We ran HSE06 on orthorhombic magnesium tin nitride(100) surface (14.8 Å film) and found that its calculated minimum direct energy gap is 1.335 eV. In the lab, bulk MgSnN2 (alloy, Fm-3m) shows a band gap of 2.3 eV.